Calculated properties

## WAl12 in Im-3
r²SCAN results
remark: without LO-TO splitting
highest zone-center phonon frequency: 384 cm-1

## Sr2IrO4 in I41/acd
r²SCAN results
remark: without LO-TO splitting
highest zone-center phonon frequency: 702 cm-1
lab value: highest zone-centre phonon 693 cm⁻¹ (layered perovskite (Ruddlesden-Popper n=1), single crystal, 50 K, Raman scattering)

## C4H12O14P2Zn in P-1
r2SCAN+rVV10 results
remark: without LO-TO splitting
highest zone-center phonon frequency: 3585 cm-1

## Cu3ScS3 in R-3
r²SCAN results
remark: without LO-TO splitting
highest zone-center phonon frequency: 334 cm-1